Computed values

r²SCAN predicts that Ga4NP2As [No. 121] (+3.6% shear deformation between [110] and [001]) has an energy relative to the unstrained cell of 6.081 meV/atom and a shear stress of 2.986 GPa. r²SCAN predicts that InTi2LaC [No. 123] (at the lattice parameters of LaTi2AlC) has a spin polarisation near the Fermi level of 30.99 % and a largest spin moment on one atom of 0.543 μB. PBEsol predicts that Fe3Ni3Sb2As [P-6] (remark: not the ground state) has a Poisson's ratio (Hill average) of 0.383, a longitudinal speed of sound in a polycrystal of 4.206 km/s, a transverse speed of sound in a polycrystal of 1.831 km/s and an elastic Debye temperature of 256.0 K. PET-OMAD-S (machine-learned potential) predicts that zinc aluminate spinel (-1.5% strain applied along the [110] axis) has a volume of 9.4 Å³/atom. Experimentally, unstrained ZnAl2O4 (Fd-3m) has a volume of 9.46 Å³/atom (diffraction). PBEsol predicts that CdCu2GeSTe3 [No. 8] has a shear modulus (Hill average) of 22.72 GPa, a Young's modulus (Hill average) of 60.35 GPa, a Poisson's ratio (Hill average) of 0.328, a longitudinal speed of sound in a polycrystal of 3.876 km/s, a transverse speed of sound in a polycrystal of 1.961 km/s and an elastic Debye temperature of 222.3 K. r²SCAN gives Na2TeSOF4 [Cm] (remark: doubtful: two programs disagree under PBEsol) a computed band gap of 2.37 eV. HSE06 gives WZr5 [No. 12] an energy of formation of 0.13 eV/atom. PBEsol predicts that ScCsSe2 [No. 164] (remark: without LO-TO splitting) has a top optical phonon of 270 cm-1.